DFT results

Crystal, Space group, Functional, Result, measured
Al8 Cu4 Eu1, "I4/mmm, tetragonal", DFT-r2SCAN, largest atomic moment 6.73 μB; magnetisation 0.00 T; size of the spin polarisation at Fermi level 0.0 %; lead of parallel spins over the best other order -12 meV per magnetic atom, -
As2 F7 Mn2 Y3, "Immm, orthorhombic", r2SCAN+U, largest atomic moment 4.25 μB; magnetisation 0.00 T; lead of parallel spins over the best other order -292.1 meV per magnetic atom, -
Cr1 Li1 O5 S1, "P-1, triclinic", r2SCAN+U, largest atomic moment 2.25 μB; magnetisation 0.00 T; lead of parallel spins over the best other order -37 meV per magnetic atom, -
KNaCr2Te4, Imma, DFT-r2SCAN, largest atomic moment 3.44 μB; magnetisation 0.32 T; lead of parallel spins over the best other order 43 meV per magnetic atom, -
triclinic iron(III) vanadate, "P-1, triclinic", DFT-HSE06, largest atomic moment 4.03 μB; magnetisation 0.00 T; lead of parallel spins over the best other order -7 meV per magnetic atom, "ordered moment = 4.51 μB (for Fe, the largest of three sites, along the ellipse's major axis, at 2 K, by neutron diffraction)"
Mn4Ni3Cu3Al2, P-6m2, DFT-r2SCAN, largest atomic moment 4.03 μB; magnetisation 0.00 T; size of the spin polarisation at Fermi level 0.0 %; lead of parallel spins over the best other order -87 meV per magnetic atom, -
PbTcO3, Imma, DFT-r2SCAN, largest atomic moment 1.52 μB; magnetisation 0.00 T; lead of parallel spins over the best other order -307 meV per magnetic atom, -
Ni2 Sc2 Si3 Ti1, "Cmcm, orthorhombic", DFT-PBE, largest atomic moment 0.36 μB; magnetisation 0.07 T; size of the spin polarisation at Fermi level 27 %; lead of parallel spins over the best other order 6 meV per magnetic atom, -
Cs1 Fe2 O4, "P6_322, hexagonal", DFT-r2SCAN, largest atomic moment 3.12 μB; magnetisation 0.00 T; lead of parallel spins over the best other order -323 meV per magnetic atom, -
B2 Fe2 K2 O7, "P321, trigonal", DFT-r2SCAN, largest atomic moment 3.57 μB; magnetisation 0.00 T; lead of parallel spins over the best other order -196 meV per magnetic atom, -
technetium(IV) chloride (TcCl4), "Cmce, orthorhombic", r2SCAN+rVV10, largest atomic moment 1.81 μB; magnetisation 0.00 T; lead of parallel spins over the best other order -58 meV per magnetic atom, -
Al3 V7, "Cm, monoclinic", DFT-r2SCAN, largest atomic moment 1.85 μB; magnetisation 0.00 T; size of the spin polarisation at Fermi level 0.0 %, -